1. BaSr3Sb2O (I4mm): r²SCAN+rVV10 (remark: without LO-TO splitting) highest-frequency Γ mode without LO–TO splitting 281 cm^-1
2. Co2O3 (Pbca): r²SCAN+U (remark: without LO-TO splitting) highest-frequency Γ mode without LO–TO splitting 736 cm^-1
3. VYSe4 (P-1): r²SCAN+rVV10 (remark: without LO-TO splitting) highest-frequency Γ mode without LO–TO splitting 418 cm^-1
4. BiGaO3 (P4mm): r²SCAN (remark: has imaginary modes; without LO-TO splitting) highest-frequency Γ mode without LO–TO splitting 656 cm^-1
5. Rb2O2 (Immm): r²SCAN (remark: without LO-TO splitting) highest-frequency Γ mode without LO–TO splitting 828 cm^-1 [experiment: highest zone-centre phonon 782 cm⁻¹ (powder, Raman)]
6. SrTa2O11P2 (R-3m): r²SCAN (remark: has imaginary modes; without LO-TO splitting) highest-frequency Γ mode without LO–TO splitting 1203 cm^-1
7. Pt2CuCa7O12 (C2): r²SCAN (remark: without LO-TO splitting) highest-frequency Γ mode without LO–TO splitting 645 cm^-1
8. MnSn3Te4 (Cmmm): r²SCAN+rVV10 (remark: without LO-TO splitting) highest-frequency Γ mode without LO–TO splitting 138 cm^-1
9. Pd2YGe2 (I4/mmm): r²SCAN (remark: without LO-TO splitting) highest-frequency Γ mode without LO–TO splitting 263 cm^-1
10. Cu3TaTe2Se2 (Cmm2): r²SCAN+rVV10 (remark: without LO-TO splitting) highest-frequency Γ mode without LO–TO splitting 275 cm^-1
11. Ca4SrTe5 (I4/mmm): r²SCAN+rVV10 (remark: without LO-TO splitting) highest-frequency Γ mode without LO–TO splitting 195 cm^-1
12. Pa2RaS5 (I4/mcm): r²SCAN+rVV10 (remark: has imaginary modes; without LO-TO splitting) highest-frequency Γ mode without LO–TO splitting 303 cm^-1
13. C2H6NiO6 (P21/c): r²SCAN+U+rVV10 (remark: without LO-TO splitting) highest-frequency Γ mode without LO–TO splitting 3472 cm^-1
14. LaYSb2O8 (I-4): r²SCAN (remark: without LO-TO splitting) highest-frequency Γ mode without LO–TO splitting 736 cm^-1
15. PrLuO3 (Pnma): r²SCAN (remark: without LO-TO splitting) highest-frequency Γ mode without LO–TO splitting 639 cm^-1
16. K2MgSe2O6 (R-3m): r²SCAN (remark: without LO-TO splitting) highest-frequency Γ mode without LO–TO splitting 825 cm^-1
17. P2Te4O13 (P21/c): r²SCAN+rVV10 (remark: without LO-TO splitting) highest-frequency Γ mode without LO–TO splitting 1179 cm^-1
18. C4H6N4O2 (Cmcm): r²SCAN+rVV10 (remark: without LO-TO splitting) highest-frequency Γ mode without LO–TO splitting 3325 cm^-1
19. Sn3GeO8 (Immm): r²SCAN (remark: without LO-TO splitting) highest-frequency Γ mode without LO–TO splitting 801 cm^-1
20. SnAu2SrSe4 (I222): r²SCAN+rVV10 (remark: without LO-TO splitting) highest-frequency Γ mode without LO–TO splitting 235 cm^-1
21. orthorhombic W3Sc2O12: r²SCAN (remark: without LO-TO splitting) highest-frequency Γ mode without LO–TO splitting 1031 cm^-1
22. GaIn4AgSe8 (P-42m): r²SCAN+rVV10 (remark: without LO-TO splitting) highest-frequency Γ mode without LO–TO splitting 244 cm^-1
23. SrBaSeS (R3m): r²SCAN+rVV10 (remark: without LO-TO splitting) highest-frequency Γ mode without LO–TO splitting 205 cm^-1
24. LaCN2Cl (P21/m): r²SCAN (remark: without LO-TO splitting) highest-frequency Γ mode without LO–TO splitting 2058 cm^-1